{"formula": "Sn₂Ta₂S₆TeSe", "sg": "P3m1", "xc": "LDA", "mean density of states in a window of roughly ±0.4 eV centred on EF [states/eV per atom]": 0.363}
{"formula": "GeSi₂N₄", "sg": "I4̄2d", "xc": "PBE", "static relative permittivity": 10}
{"formula": "In₂TeSe", "case": "2D slab", "xc": "LDA", "remark": "doubtful", "electron affinity (EA) [eV]": 4.6}
{"formula": "Ba2ZrSnO6", "sg": "P4/mmm", "case": "at 3 GPa", "xc": "PBE", "volume per atom [Å^3/atom]": 15}
{"formula": "η-InCu₂", "sg": "P6₃/mmc", "case": "at a pressure of 2.5 GPa", "xc": "PET-OMat-S (machine-learned potential)", "volume per atom [Å^3/atom]": 15}
{"formula": "Al₂B₃N₄P", "sg": "Imm2", "case": "+3.38% shear deformation between [001] and [100]", "xc": "PW91", "average electron effective mass [m0]": 0.52}
{"formula": "Cd₂SbCl", "sg": "P3m1", "xc": "r2SCAN", "mean density of states in a window of roughly ±0.2 eV centred on EF [states/eV per atom]": 0.205, "avg. Fermi velocity vF [10⁵ m/s]": 5.983}
{"formula": "Sn₄Cd₃MgO₈", "sg": "P3m1", "xc": "HSE06@PBE", "calculated bandgap [eV]": 0.9}
{"formula": "NiHf₆Sb₂", "sg": "P6̄2m", "case": "biaxially strained by +0.5% in the (0001) plane", "xc": "PBEsol", "unit-cell parameter a [Å]": 7.661, "length of lattice vector c [Å]": 3.556, "ρ_calc [g/cm³]": 12.62, "average nearest-neighbor distance [Å]": 2.774, "minimum first-shell distance around Ni [Å]": 2.561, "longest center-to-vertex distance in the Ni coordination polyhedron [Å]": 2.561, "experiment": "unstrained NiHf6Sb2 (P-62m): a = 7.64, c = 3.641 Å (polycrystal, powder XRD)"}
{"formula": "Co₆YGe₆", "sg": "Cmcm", "xc": "PBE", "max. atomic spin moment ms [Bohr magnetons]": 0.000}
{"formula": "VTaAsP", "sg": "Imm2", "xc": "vdW-DF-cx", "mean density of states in a window of roughly ±0.2 eV centred on EF [states/eV per atom]": 0.337, "avg. Fermi velocity vF [10⁵ m/s]": 2.617}
{"formula": "NbTaO₅", "sg": "I4mm", "xc": "vdW-DF-cx", "calculated Eg^dir [eV]": 1.308}
{"formula": "GeSe", "case": "sheet", "xc": "HSEsol", "calculated bandgap [eV]": 1.1}
{"formula": "W₂S₃Se", "sg": "P2/m", "xc": "PBE+D3(BJ)", "volume per atom [Å^3/atom]": 18}
{"formula": "MoW₃S₈", "sg": "Imm2", "case": "biaxially strained by -2% in the (010) plane", "xc": "GFN1-xTB (tight binding)", "remark": "doubtful", "average electron effective mass [m0]": 1.09}
{"formula": "W3CoGe2Si6", "sg": "C2/m", "xc": "SevenNet-l3i5 (machine-learned potential)", "remark": "without LO-TO splitting", "ω_max(Γ) [cm-1]": 453}
{"formula": "Y2ScInN4", "sg": "C2/m", "case": "+2% biaxial strain in the (100) plane, other dimensions held", "xc": "LDA", "strain energy per atom [meV per atom]": 14.42, "mean in-plane normal stress in the tension-positive convention [GPa]": 8.671}
{"formula": "Ru2IrNiSi8", "sg": "P2/m", "xc": "r2SCAN", "volume per atom [Å^3/atom]": 14}
{"formula": "Hg₉Co₂K", "sg": "P6/mmm", "case": "uniaxially strained by +1% along [11̄00]", "xc": "PET-OMat-S (machine-learned potential)", "strain energy per atom [meV per atom]": 0.240, "uniaxial stress (+ tensile, − compressive) [GPa]": 0.277}
{"formula": "W₄Se₅S₃", "sg": "Cm", "case": "biaxially strained by -3.6% in the (100) plane", "xc": "HSE06+D3(BJ)", "calculated Eg^dir [eV]": 1.625}
{"formula": "Al₅P₂As₃", "sg": "R3m", "xc": "MACE-MPA-0+D3(BJ) (machine-learned potential)", "softest optical mode frequency at q = 0 (negative if unstable) [cm-1]": 55.62}
{"formula": "SnSi₄", "sg": "Cm", "case": "biaxially strained by +0.5% in the (010) plane", "xc": "PBE", "strain energy per atom [meV per atom]": 0.598, "mean in-plane normal stress in the tension-positive convention [GPa]": 0.830}
{"formula": "HfMoC", "sg": "Pnma", "xc": "PBE", "volume per atom [Å^3/atom]": 14}
{"formula": "Bi₃Sn₂Ag₃Au₇", "sg": "P3m1", "xc": "PBE", "ρ_calc [g/cm³]": 11.94, "average nearest-neighbor distance [Å]": 2.869, "unit-cell parameter a [Å]": 4.641, "length of lattice vector c [Å]": 19.14, "first-shell ⟨d⟩ at the Ag site [Å]": 3.043}
{"formula": "GaLuO₃", "sg": "P6₃/mmc", "case": "uniaxially strained by -2.4% along [11̄00]", "xc": "MACE-MPA-0+D3(BJ) (machine-learned potential)", "softest optical mode frequency at q = 0 (negative if unstable) [cm-1]": 73.11}
{"formula": "Na5InSe2S2", "sg": "P21", "case": "+1% uniaxial strain along [001]", "xc": "PBEsol", "longest center-to-vertex distance in the Na coordination polyhedron [Å]": 3.723, "strain averaged over the two transverse directions [%]": -0.385}
{"formula": "2H-WSe₂", "case": "(0001)-plane biaxial strain: +1%, cell clamped out of plane", "xc": "PBE+D3(BJ)", "softest optical mode frequency at q = 0 (negative if unstable) [cm-1]": 24.63, "direction-averaged optical dielectric constant": 13.06}
{"formula": "HfZn2Ge", "sg": "P4/mmm", "xc": "PBEsol", "remark": "without LO-TO splitting", "ω_max(Γ) [cm-1]": 218}
{"formula": "Pd₂LaSi₂", "sg": "I4/mmm", "case": "biaxially strained by +1.5% in the (001) plane", "xc": "MS2", "mean density of states in a window of roughly ±0.2 eV centred on EF [states/eV per atom]": 0.482}
{"formula": "GeSi₂", "sg": "P3m1", "case": "-3% strain along [0001], no Poisson relaxation", "xc": "GFN1-xTB (tight binding)", "calculated Eg^dir [eV]": 0.905}
{"formula": "P", "case": "2D slab, +1.6% uniaxial strain along the shortest lattice vector, other dimensions fixed", "xc": "PET-OMat-S (machine-learned potential)", "remark": "without LO-TO splitting", "ω_max(Γ) [cm-1]": 450}
{"formula": "ZrHfC₂", "sg": "R3̄m", "case": "at a pressure of 5 GPa", "xc": "SevenNet-l3i5 (machine-learned potential)", "volume per atom [Å^3/atom]": 13}